Sn4AgPd2(10-11) surface (space group R-3m), 7.5-Å-thick slab by PBEsol → WF 4.28 eV
InPt2Ca2(1 0 0) surface (space group C2/c), 4.8-Å-thick slab by PBEsol → surface energy γ 1.04 J/m²
Ta2TiSi2Ge4 (space group C2) by r2SCAN → density of states N(E) averaged over approximately E_F ± 0.4 eV 0.272 states/eV per atom, E_mix (ref. TiTa2Ge6 and TiTa2Si6, both C222) 16.91 meV atom⁻¹
TaNi2Te2 (space group Pnma), sheet, 1 layer by HSE06+D3(BJ) (remark: doubtful: it includes the strain energy of another functional's geometry) → formation energy -0.29 eV per atom
Hf3V3Nb2Co4 (space group I4/mmm) by PBEsol → density 10.49 g/cc, mean nearest-neighbour (NN) spacing 2.629 Å, lattice parameter a 4.378 Å, cell length c 18.32 Å, mean nearest-neighbour (NN) distance of vanadium for a coordination number of 14 2.848 Å, mean nearest-neighbour (NN) distance of hafnium for a coordination number of 14 2.850 Å
HfNb2TiO8 (space group Pm), N substituting for O (site 4 of 8), 1 in 16 by r2SCAN (remark: doubtful) → energy of substitution 2.34 eV
HgNaPS4(1 0 0) surface (space group I-4), 9.5-Å-thick slab by r2SCAN (remark: doubtful: the cells may differ in a second way, such as a distortion that only some of them made, so their differences needn't come from the stated change) → calculated lowest direct bandgap 2.792 eV
Bi2Se2Te (space group R3m) by TASK → calculated band gap 1.14 eV; vs experiment: Bi2Se2Te (alloy, R-3m): band gap = 0.25 eV (ARPES at 10-80 K)